As measured, unstrained HfC (rock salt, Fm-3m) has a bulk modulus of 243 GPa (single crystal, from measured single-crystal elastic constants).
Q: What does GGA-PBEsol give for hafnium(IV) carbide (HfC) (Fm-3m) (constrained to the TiC lattice)?
A: The bulk modulus is 558 GPa.

Q: What does SevenNet-0 (machine-learned potential) give for HfVN2 (P-6m2)?
A: The bulk modulus is 254 GPa.

In experiments on Ni (Fm-3m), the bulk modulus is 176 GPa (fcc, polycrystal).
Q: What does GGA-PBE give for fcc nickel (remark: doubtful)?
A: The bulk modulus is 197 GPa.

Q: What does EAM (force field) give for Ni3Cu5 (Cm)?
A: The bulk modulus is 151 GPa.

Task: estimate the PET-OMat-S (machine-learned potential) result for FeNi$_{3}$CuAl$_{3}$ (P4mm).
Answer: bulk modulus 166 GPa

Task: estimate the Stillinger-Weber (force field) result for Cd$_{4}$SSe$_{2}$Te (Cm).
Answer: bulk modulus 52 GPa

Measurements on Pd3Fe (Pm-3m) find a bulk modulus of 188 GPa (atomically ordered cubic (Cu3Au type), single crystal, high-pressure single-crystal neutron diffraction).
Task: estimate the GGA-PBE result for L12 Pd$_{3}$Fe (Pm-3m).
Answer: bulk modulus 169 GPa

Experimentally, SrTiO3 (Pm-3m) has a bulk modulus of 174 GPa (cubic perovskite, adiabatic).
Q: What does GGA-PBE give for cubic strontium titanium trioxide (Pm-3m)?
A: The bulk modulus is 169 GPa.

Q: What does PBE+D3(BJ) give for ZrPtS$_{4}$ (P-1)?
A: The bulk modulus is 37 GPa.

Q: What does PET-OMat-S+D3(BJ) (machine-learned potential) give for ordered AlAs$_{0.5}$Sb$_{0.5}$ (P3m1)?
A: The bulk modulus is 62 GPa.

Q: What does PET-OMat-S (machine-learned potential) give for zinc tin trioxide (ZnSnO$_{3}$) (R-3) (constrained to the ZnGeO$_{3}$ lattice)?
A: The bulk modulus is 278 GPa.

Q: What does SevenNet-0 (machine-learned potential) give for ordered Sn$_{0.75}$Si$_{0.25}$ (P-4m2)?
A: The bulk modulus is 48 GPa.

In experiments on TiN (Fm-3m) at ambient pressure, the bulk modulus is 292 GPa.
Q: What does GGA-PBEsol give for titanium(III) nitride (TiN) (Fm-3m) (at 9 GPa)?
A: The bulk modulus is 340 GPa.

Task: estimate the PET-OMat-S (machine-learned potential) result for Mn3Ni3Cd2C2 (P4mm).
Answer: bulk modulus 132 GPa

Task: estimate the SevenNet-0 (machine-learned potential) result for In$_{2}$GaAlO$_{6}$ (P-6m2).
Answer: bulk modulus 173 GPa

Q: What does PBE+D3(BJ) give for Ga4TeSeS2 (No. 156)?
A: The bulk modulus is 32 GPa.

Task: estimate the PBE+D3(BJ) result for Bi$_{2}$OTe$_{2}$ (P4/nmm).
Answer: bulk modulus 55 GPa

Task: estimate the CHGNet 0.3.0 (machine-learned potential) result for HfZrGe$_{2}$O$_{8}$ (C222).
Answer: bulk modulus 166 GPa

Q: What does GGA-PBEsol give for Li3Au (Fm-3m)?
A: The bulk modulus is 37 GPa.

Task: estimate the MACE-MPA-0 (machine-learned potential) result for GdScSi$_{4}$ (I-4m2).
Answer: bulk modulus 85 GPa

Q: What does GGA-PBEsol give for ordered CdSe$_{0.5}$Te$_{0.5}$ (P3m1)?
A: The bulk modulus is 46 GPa.

Q: What does Stillinger-Weber (force field) give for Cd7ZnS4Te4 (R3m)?
A: The bulk modulus is 53 GPa.

Task: estimate the PET-MAD-S 1.6 (machine-learned potential) result for HfTaC$_{2}$ (P4/mmm).
Answer: bulk modulus 241 GPa

Q: What does r²SCAN give for Au$_{3}$Pd (Pm-3m) (constrained to the Au$_{3}$Cu lattice)?
A: The bulk modulus is 205 GPa.

Q: What does GGA-PBEsol give for L12 Pt3Fe (Pm-3m) (remark: not the ground state; doubtful)?
A: The bulk modulus is 256 GPa.

Task: estimate the PET-MAD-S 1.6 (machine-learned potential) result for In$_{2}$NP (P-4m2).
Answer: bulk modulus 91 GPa

Q: What does PET-OMat-S (machine-learned potential) give for Sr$_{2}$Au$_{2}$SiGe (Pmm2)?
A: The bulk modulus is 55 GPa.

Q: What does WC give for Au$_{2}$In (P6$_{3}$/mmc)?
A: The bulk modulus is 138 GPa.

Q: What does GGA-PBE give for Ga$_{2}$AlNAs$_{2}$ (P3m1)?
A: The bulk modulus is 80 GPa.

Task: estimate the GGA-PBE result for Ga2AlSbAs2 (P3m1).
Answer: bulk modulus 54 GPa

Q: What does PET-MAD-S 1.6 (machine-learned potential) give for Ca6PAs3 (R-3m)?
A: The bulk modulus is 40 GPa.

As measured, MgO (phase not stated) has a bulk modulus of 160 GPa (single crystal, adiabatic, Birch-Murnaghan fit, shock-wave Hugoniot).
Q: What does PET-MAD-S 1.6 (machine-learned potential) give for MgO (P42/mnm)?
A: The bulk modulus is 114 GPa.